{"compound": "InGa3AlAs5", "space_group": "Imm2", "system": "Imm2 atomic arrangement with 20% mixed pairs", "method": "GFN1-xTB (tight binding)", "volume [Å^3/atom]": 24}
{"compound": "In5AlP6", "space_group": "Cm", "system": "-3% [001] uniaxial strain", "method": "MACE-MPA-0 (machine-learned potential)", "volume [Å^3/atom]": 25}
{"compound": "TaP", "space_group": "I41md", "method": "PET-OMat-S (machine-learned potential)", "volume [Å^3/atom]": 16}
{"compound": "MgCd3S2Se2", "space_group": "P3m1", "method": "revPBE", "volume [Å^3/atom]": 28}
{"compound": "Cd2SeS", "space_group": "P-4m2", "system": "+1% uniaxial strain along [100]", "method": "Stillinger-Weber (force field)", "volume [Å^3/atom]": 26}
{"compound": "Li2BiSbO6", "space_group": "P4/m", "method": "r²SCAN", "volume [Å^3/atom]": 12}
{"compound": "Pb3SnTe4", "space_group": "P4/mmm", "system": "ε_biax = +1.2% in the (001) plane", "method": "PBE", "volume [Å^3/atom]": 36}
{"compound": "ilmenite-type MgSnO3", "method": "PBE", "volume [Å^3/atom]": 12}
{"compound": "GaB3As2Sb2", "space_group": "P3m1", "system": "external pressure of 8 GPa", "method": "PBEsol", "volume [Å^3/atom]": 17}
{"compound": "Bi2Te3", "space_group": "R-3m", "system": "ε_biax = -0.5% in the (0001) plane", "expt.": "unstrained Bi2Te3 (R-3m): volume = 33.95 Å³/atom (diffraction)", "method": "PBE+D3(BJ)", "volume [Å^3/atom]": 33}
{"compound": "Nb3AlN4", "space_group": "Pm-3m", "method": "r²SCAN", "volume [Å^3/atom]": 11}
{"compound": "HfZrNbS6", "space_group": "P3m1", "method": "PBE+D3(BJ)", "volume [Å^3/atom]": 20}
{"compound": "Zn3Te2S", "space_group": "Cmc2_1", "method": "r²SCAN", "volume [Å^3/atom]": 25}
{"compound": "CoCuIn", "space_group": "P3m1", "method": "PBEsol", "volume [Å^3/atom]": 14}
{"compound": "Ga2AlSbAs2", "space_group": "Cm", "system": "ε_biax = +2% in the (001) plane", "method": "PBEsol", "volume [Å^3/atom]": 25}
{"compound": "LiFe6Ga4", "space_group": "R-3m", "method": "PBEsol", "volume [Å^3/atom]": 13}
{"compound": "TiSnSe4", "space_group": "P3m1", "system": "+0.75% [0001] uniaxial strain", "method": "LDA", "volume [Å^3/atom]": 23}
{"compound": "α-AlF3", "space_group": "R-3c", "system": "+1% biaxial strain in the (0001) plane", "expt.": "unstrained AlF3 (R-3c): volume = 10.92 Å³/atom (diffraction)", "method": "PET-OMat-S (machine-learned potential)", "volume [Å^3/atom]": 12}
{"compound": "ordered In0.375Al0.625N", "space_group": "P3m1", "system": "+3% [0001] uniaxial strain", "method": "PBEsol", "volume [Å^3/atom]": 12}
{"compound": "PtCu", "space_group": "P3m1", "system": "ε_biax = +1.5% in the (0001) plane", "method": "CHGNet 0.3.0 (machine-learned potential)", "volume [Å^3/atom]": 14}
{"compound": "In5GaAl2N8", "space_group": "Cm", "system": "ε_biax = -2.4% in the (001) plane", "method": "PBEsol", "volume [Å^3/atom]": 13}
{"compound": "InGaAl2O6", "space_group": "Cm", "system": "ε_biax = +4.5% in the (010) plane", "method": "MACE-MPA-0 (machine-learned potential)", "volume [Å^3/atom]": 12}
{"compound": "ZrSn2N4", "space_group": "P2_1/m", "system": "external pressure of 5 GPa", "method": "PBE", "volume [Å^3/atom]": 16}
{"compound": "Ti2HfCN2", "space_group": "Immm", "system": "ε_biax = -2.4% in the (100) plane", "method": "PBEsol", "volume [Å^3/atom]": 10}
{"compound": "MnFeCo", "space_group": "I4mm", "method": "MEAM (force field)", "volume [Å^3/atom]": 12}
{"compound": "Al8C4S3O", "space_group": "R3m", "system": "+1.5% biaxial strain in the (0001) plane", "method": "PET-OMat-S (machine-learned potential)", "volume [Å^3/atom]": 15}
{"compound": "SbNb2AsO10", "space_group": "Pm", "system": "+3.6% biaxial strain in the (001) plane", "method": "r²SCAN", "volume [Å^3/atom]": 14}
{"compound": "CsPbI3", "space_group": "I4/mcm", "system": "+2.4% [100] uniaxial strain", "expt.": "unstrained CsPbI3 (Pnma): volume = 47.46 Å³/atom (295 K, diffraction)", "method": "AM05", "volume [Å^3/atom]": 49}
{"compound": "Ba2SnTiO6", "space_group": "P4/mmm", "system": "+2% [100] uniaxial strain", "method": "PBE", "volume [Å^3/atom]": 14}
{"compound": "RuNiTi2", "space_group": "P4/mmm", "method": "PET-OMat-S (machine-learned potential)", "volume [Å^3/atom]": 14}
{"compound": "Ru2Ni2Cu", "space_group": "C2/m", "method": "MACE-MPA-0 (machine-learned potential)", "volume [Å^3/atom]": 12}
{"compound": "TaSe4", "space_group": "P4/mcc", "method": "PBEsol", "volume [Å^3/atom]": 22}